{"compound": "NaLi3Nb4O12", "space_group": "No. 146", "method": "GGA-PBEsol", "ρ [g/cm³]": 4.611, "mean nearest-neighbour (NN) spacing [Å]": 1.938, "a-axis length [Å]": 5.238, "length of lattice vector c [Å]": 27.62, "Li–neighbour distance averaged over the 6 closest atoms [Å]": 2.183, "Na–neighbour distance averaged over the 6 closest atoms [Å]": 2.349}
{"compound": "Re2N(10-10)", "space_group": "No. 194", "system": "4.9 Å thin film", "method": "GGA-PBEsol", "workfunction [eV]": 4.99}
{"compound": "Ta2NbC2Si", "space_group": "I4mm", "system": "(110) surface, 6.6 Å film", "method": "GGA-PBE", "DOS within ~0.2 eV of EF [states/eV per atom]": 0.512}
{"compound": "GaB3P4", "space_group": "No. 215", "method": "DFT-LDA", "remark": "doubtful: it includes the strain energy of another functional's geometry", "formation energy [eV per atom]": -0.23}
{"compound": "Si2C3", "system": "(001) film, about 8 Å thick", "method": "revPBE", "workfunction [eV]": 5.21}
{"compound": "CoNiSi4(101)", "space_group": "No. 123", "system": "9.2 Å thin film", "method": "GGA-PBE", "workfunction [eV]": 5.09}
{"compound": "Li3SbTe4", "space_group": "P-43m", "system": "As substituting for Te, 1 in 16", "method": "HSE", "calculated energy separation between the highest filled and lowest empty states [eV]": 0.985, "total magnetization of the cell [μ_B]": 1, "maximum local spin moment [μ_B]": 0.353}
{"compound": "potarite (PdHg)", "system": "(110) slab, 12.7 Å thin film", "method": "PET-OMAD-S (machine-learned potential)", "γ_surf [J/m²]": 0.98}
{"compound": "Ge3N4", "space_group": "I-43d", "system": "neutral N vacancy, 28-atom cell", "method": "GGA-PBE", "maximum local spin moment [μ_B]": 0.105}
{"compound": "Zr2TiSiO8", "space_group": "I-4m2", "system": "Bi substituting for Ti, 1 in 4", "method": "GGA-PBEsol", "remark": "doubtful: it includes the strain energy of another functional's geometry", "energy of substitution [eV]": 8.78}
{"compound": "β-TiCl3", "space_group": "No. 193", "system": "Zr atom occupying a Ti lattice site (Zr_Ti), doped with 16.7% zirconium", "method": "PBE+D3(BJ)", "a-axis length [Å]": 6.216, "length of lattice vector c [Å]": 5.715, "mean dopant–neighbour distance over the 6 closest atoms [Å]": 2.501, "change in average atomic volume [%]": 2.466}
{"compound": "In3Al2GaN6", "space_group": "No. 157", "method": "PET-OMat-S (machine-learned potential)", "incompressibility [GPa]": 144}
{"compound": "In2Ga3P2As3", "space_group": "Imm2", "system": "(010) surface, 6.1 Å film", "method": "DFT-LDA", "remark": "doubtful: it includes the strain energy of another functional's geometry", "γ_surf [J/m²]": 0.84}
{"compound": "LiSi2N3", "space_group": "No. 36", "system": "neutral vacant Si site (Va_Si), supercell size: 36 atoms", "expt.": "undoped LiSi2N3 (Cmc21): optical gap 6.4 eV (the energy of exciton creation, at an unstated temperature, by diffuse reflectance)", "method": "HSE03", "calculated widest gap in the density of states around EF [eV]": 4.088, "calculated energy separation between the highest filled and lowest empty states [eV]": 0.755, "total magnetization of the cell [μ_B]": 4, "maximum local spin moment [μ_B]": 1.099}
{"compound": "GaAl2P3", "space_group": "Imm2", "system": "As substituting for P (next to 2 Al and 2 Ga), 1 in 15", "method": "HSE06@PBE", "calculated widest gap in the density of states around EF [eV]": 2.251, "calculated energy separation between the highest filled and lowest empty states [eV]": 2.251}
{"compound": "KMgAs", "space_group": "No. 59", "system": "neutral vacant Mg site (Va_Mg), 24-atom supercell, -3% in-plane biaxial strain, (100)-oriented in the ordered crystal's frame", "method": "GGA-PBE", "remark": "doubtful: the moment doesn't fit the electron count, so bands are partly filled on this k-mesh", "calculated widest gap in the density of states around EF [eV]": 1.104, "calculated energy separation between the highest filled and lowest empty states [eV]": 0.000}